crystal	space group	system	theory	remark	result	measured
Ni3RuAl4	Im-3m, cubic	-	PBEsol, Reuss's bound at 300 K	-	Reuss-averaged bulk modulus at 300 K (PBEsol) 176.3 GPa	-
Ca7Mg5Te4O24	R3, rhombohedral	-	r²SCAN, of the electrons alone, at long wavelengths	-	refractive index (RI) 1.851; birefringence magnitude 0.006	-
InAlSe2	I4/mcm, tetragonal	-	HSE06	-	calculated energy band gap 0.24 eV	-
T2-Mo5SiB2	-	-	r2SCAN	-	total magnetic moment per atom 0.00 μB per atom	-
MnSi	P4/mmm, tetragonal	-	r2SCAN	-	V/N 11.1 Å³ per atom	MnSi (P213): volume = 11.84 Å³/atom (diffraction)
RbAg3TeSe	C2/m, monoclinic	-	r²SCAN+rVV10	-	electron density-of-states effective mass 0.16 m0; electron effective mass in the lightest direction 0.15 m0; electron effective mass in the heaviest direction 0.21 m0; splitting between the lowest and next conduction bands at the conduction band minimum 1.18 eV; valence-band DOS effective mass 1.57 m0; minimum eigenvalue of the hole effective-mass tensor 0.25 m0	-
LuGaGeO5	Pbam, orthorhombic	-	an optimally tuned hybrid with spin-orbit coupling	-	calculated energy band gap 6.18 eV	-
Hg4(OH)Cl3	Pm, monoclinic	-	r²SCAN+D4	-	ΔH_f -0.70 eV/atom	-
LuGeS	P4/nmm	-	a learned potential, on a structure that the potential relaxed and DFT didn't	-	mean atomic volume of the structure optimised with a machine-learned potential and not with DFT 19.41 Å³ per atom; ΔE_f with both energy and relaxation from an ML potential instead of DFT -1.477 eV/atom; energy relative to competing phases from a machine-learning potential, on a geometry optimized with the potential but not with DFT 47 meV/atom	-
antifluorite Rb2Te	Fm-3m	-	r²SCAN+rVV10	-	total magnetic moment per atom 0.00 μB per atom	-
AgTaO3	F-43m, cubic	-	r2SCAN	without LO-TO splitting	ω_max(Γ) 905 cm-1	-
LiAlTe2	I-42d	-	a fit to the RPA's screening (on r²SCAN's bands)	-	range-separation parameter μ 1.11 Å⁻¹	-
SrS3	P-421m, tetragonal	-	r²SCAN, quasi-harmonic to first order	-	direction-averaged linear expansion coefficient α_L(300 K) computed with the r2SCAN functional 23.4 10⁻⁶/K; r2SCAN Grüneisen parameter γ at 300 K 1.73	-
La4Ac2O6Te3	I4/mmm	-	r2SCAN	-	calculated smallest valence-to-conduction band separation at the same k-point 2.54 eV	-
BiNbS2	P63/mmc, hexagonal	-	r2SCAN	-	V/N 21.9 Å³ per atom	-
TaO2F	P4/mmm	-	r²SCAN+rVV10	-	V/N 15.0 Å³ per atom	-
Y2Zn3P4	P63/mmc	temperature: 300	Boltzmann equation in PET-MAD, on a structure that the potential relaxed and DFT didn't	-	direction-averaged lattice thermal conductivity at 300 K from the phonon BTE with a machine-learning interatomic potential 3.73 W/(m K); largest principal value of the lattice thermal conductivity tensor at 300 K (machine learning interatomic potential, phonon BTE) 4.96 W/(m K); lattice thermal conductivity along the least conductive direction at 300 K (BTE, machine-learned potential) 1.28 W/(m K); max-to-min anisotropy ratio of the phonon thermal conductivity at 300 K from BTE calculations with a machine-learned force field 3.89; average isotopically pure lattice thermal conductivity at 300 K (BTE, machine-learning potential) 3.83 W/(m K); MLIP-BTE average phonon linewidth normalized by frequency at 300 K 2.2 %	-
K2PoF6	P-31m, trigonal	-	PBEsol	-	V/N 19.5 Å³ per atom	-
FeB-type LaSi	Pnma, orthorhombic	-	r2SCAN	-	crystal density 5.35 g/cc; crystal binding energy relative to isolated atoms 5.10 eV/atom	density = 5.386 g/cm³ (orthorhombic, X-ray density)
ThSbSe	P4/nmm	-	r²SCAN+rVV10	-	total magnetic moment per atom 0.00 μB per atom	-
NaGaS2	I-42d, tetragonal	-	PBEsol	-	ΔH_f -0.96 eV/atom	-
NaBaSe	P4/nmm, tetragonal	-	r2SCAN	-	calculated energy band gap 0.00 eV	-
sulvanite-type Cu3TaSe4	P-43m	-	r²SCAN, of the electrons alone, at long wavelengths	-	birefringence magnitude 0.000; refractive index (RI) 2.609	-
Lu2Pd2Pb	Cmmm	-	r²SCAN+rVV10	-	total magnetic moment per atom 0.00 μB per atom	-